formula	symmetry	system	lab value	method	remark	result
LaInSi2	P-3m1	-	-	r²SCAN	doubtful	lowest optical phonon at the zone centre (negative if imaginary) 58.87 cm⁻¹
Be5STe4	R3m	+1% biaxial strain in the (10-10) plane	-	PBEsol	-	energy relative to the unstrained cell 1.771 meV/atom; mean in-plane stress, positive in tension 1.371 GPa
CsBr	No. 160	-	-	SCAN+rVV10	-	volume 47 Å³ per atom
Pb4Sn2S3Se3	C2/m	-	-	HSE12s+SOC	-	calculated band gap 0.0 eV
LaInS2	No. 51	-	-	r²SCAN	-	energy of formation -1.3 eV per atom
GaAlBP3	No. 156	under biaxial strain of +0.75% in the (0001) plane	-	MACE-MPA-0 (machine-learned potential)	-	volume 18 Å³ per atom
SnIn4Te7	P-3m1	-	-	LDA	-	density of states within about 0.4 eV of the Fermi level 0.390 states/eV per atom
AgMg2AlTe4	I-42m	at 1.5 GPa	-	PBEsol	-	lattice constant a 6.296 Å; lattice constant c 12.33 Å; density 4.713 g/cm³; mean distance to the nearest neighbour 2.656 Å
InGeTe2	No. 166	uniaxial strain ∥ [1-100]: +1%	-	HSE06	-	volume 28 Å³ per atom
Y2LuAlO	No. 123	at a pressure of 5 GPa	-	HSE06	-	lowest optical phonon at the zone centre (negative if imaginary) 127.7 cm⁻¹
CsRbAgSb	Ama2	+3% biaxial strain in the (001) plane	-	PBEsol	-	volume 40 Å³ per atom
Ti2Sn2O7	No. 12	-	-	r²SCAN	-	mean electron mass 0.27 electron masses
AuAgIn3Sn	No. 25	-	-	PBEsol	doubtful	energy of mixing from AuAgIn4 and AuAgSn4 in the P4/mmm structure -4.547 meV/atom
Hf2Zr3MoN6	P-62m	-	-	PBEsol	-	energy of formation -1.6 eV per atom
InTi2C	No. 160	-	InTi2C (P63/mmc): band gap = 0 eV (a metal, no gap)	HSE06	-	calculated band gap 0.0 eV
Ta3NbW2Zn2	I4mm	-	-	r²SCAN	-	density of states within about 0.4 eV of the Fermi level 0.464 states/eV per atom; highest zone-centre vibration of the computed cell 230.9 cm⁻¹; energy of mixing from Nb2WZn and Ta2WZn in the P4/mmm structure 0.572 meV/atom
ordered Si0.5Ge0.5	No. 38	+3% shear deformation between [100] and [001]	Si0.5Ge0.5 (diamond-type random alloy, Fd-3m): highest zone-centre phonon = 490 cm⁻¹ (film, 300 K, Raman scattering)	r²SCAN	without LO-TO splitting	top optical phonon 483 cm⁻¹
SrCuSn3	No. 107	-	-	PBEsol	-	density of states within about 0.2 eV of the Fermi level 0.303 states/eV per atom; shear modulus (Hill average) 18.74 GPa; Young's modulus (Hill average) 50.65 GPa; elastic constant C11 77.04 GPa; elastic constant C12 53.40 GPa; elastic constant C13 40.23 GPa
PtCuIn4	I422	-	-	HSE06	doubtful	density of states within about 0.2 eV of the Fermi level 0.327 states/eV per atom
NaK3ZrSe4	No. 215	-	-	r²SCAN	-	mean electron mass 0.92 electron masses
NbAu2	No. 71	-	-	r²SCAN	-	density 15.62 g/cm³; mean distance to the nearest neighbour 2.826 Å; lattice constant a 2.916 Å; lattice constant b 4.167 Å; lattice constant c 8.516 Å; mean distance from the Au site to its 12 nearest neighbours 2.902 Å
NbBS	No. 166	lattice parameters set to NbBSe values	-	r2SCAN+D3(BJ)	without LO-TO splitting	top optical phonon 658 cm⁻¹
Hf3Co6AlIn2	No. 71	-	-	r²SCAN	-	mean distance from In to its 8 nearest neighbours 2.694 Å
Na2PdH6	No. 225	-	-	PET-MAD-S 1.6 (machine-learned potential)	-	bulk modulus 22 GPa
NbVB2	No. 26	-	-	PBEsol	-	density of states within about 0.2 eV of the Fermi level 0.264 states/eV per atom; shear modulus (Hill average) 216.3 GPa; Young's modulus (Hill average) 515.5 GPa; Poisson's ratio (Hill average) 0.192; longitudinal speed of sound in a polycrystal 9.145 km/s; transverse speed of sound in a polycrystal 5.648 km/s
SrPt2Zn3	No. 191	-	-	r²SCAN	-	lattice constant a 5.584 Å; lattice constant c 4.077 Å; density 10.17 g/cm³; mean distance to the nearest neighbour 2.703 Å
CuAl2Si	No. 194	-	-	r²SCAN	-	density of states within about 0.2 eV of the Fermi level 0.408 states/eV per atom
Cs2RuBrCl5	No. 107	-	-	PBEsol	-	density of states within about 0.4 eV of the Fermi level 0.458 states/eV per atom; spin polarisation near the Fermi level -91.79 %; shear modulus (Hill average) 6.17 GPa; Young's modulus (Hill average) 15.76 GPa; highest zone-centre vibration of the computed cell 322.6 cm⁻¹; largest spin moment on one atom 1.306 μB
ScMoN3	Cmcm	on the lattice of YMoN3	-	HSE06	-	calculated smallest direct gap 1.536 eV
ordered Sn0.5Ge0.4Si0.1	No. 44	+1.5% shear deformation between [001] and [100]	-	HSE06	-	energy relative to the unstrained cell 0.898 meV/atom; shear stress 0.673 GPa
TaTiCN	R3m	-	-	LDA	-	calculated band gap 0.0 eV
C49 TiSi2	No. 63	under biaxial strain of +1% in the (100) plane	unstrained TiSi2 (Fddd): volume = 14.14 Å³/atom (diffraction)	PBEsol	-	volume 14 Å³ per atom